As measured, In2Ge2O7 (C2/m) at ambient pressure has a volume of 12.73 Å³/atom (300 K, diffraction).
Q: What does DFT (PBEsol) give for In2Ge2O7 in C2/m (at 12 GPa)?
A: The average volume per atom is 12.0 A^3/atom.

Q: What does DFT-LDA give for trigonal Cd2Sn4SeTe5 in P3m1, trigonal?
A: The DOS within ~0.4 eV of EF is 0.204 states/eV per atom.

Task: estimate the r2SCAN meta-GGA result for MgCdZn2S4 in I-42m.
Answer: average volume per atom 21.7 A^3/atom

Task: estimate the r2SCAN meta-GGA result for tetragonal In3BN2P2 in P-4m2, tetragonal (ε_biax = -1.5% in the (001) plane).
Answer: DOS within ~0.2 eV of EF 0.115 states/eV per atom, strain energy per atom 3.939 meV per atom and mean in-plane stress (negative in compression) -2.501 GPa

Q: What does DFT (PBEsol) give for orthorhombic CdMg3Te2S2 in Cmm2, orthorhombic?
A: The average volume per atom is 27.9 A^3/atom.

Q: What does WC give for fergusonite NbLaO4 (ε_[001] = -0.8%, uniaxial)?
A: The strain energy per atom is 0.428 meV per atom and the tension-positive uniaxial stress is -1.302 GPa.

Task: estimate the HSE06 hybrid DFT result for tetragonal WVNb in I4mm, tetragonal.
Answer: heat of formation -0.01 eV atom⁻¹

Q: What does HSE06 hybrid DFT give for InAl4Sb5 in I-4m2?
A: The C13 is 39.26 GPa, the C33 is 82.15 GPa, the C44 is 38.67 GPa, the polycrystalline Poisson's ratio ν (Hill average) is 0.260, the hardness (Vickers, empirical estimate) is 4.633 GPa and the polycrystalline P-wave velocity is 4.565 km s⁻¹.